compound & symmetry & case & method & theoretical minimum direct band gap [eV] & expt. \\
\hline
α-beryllium oxide & - & -3.6% uniaxial strain along [1-100], other dimensions held & HSE12s & 10.33 & unstrained BeO (wurtzite, P63mc): band gap = 10.6 eV \\
Ge3AsO4F3 & R3 & at 2 GPa & optB88-vdW & 3.829 & - \\